Formula	Method	net spin moment [μB per atom]	measured
fcc cobalt	LDA	1.51	net moment 1.75 μB/atom (extrapolated to 0 K, by extrapolation from cubic alloys)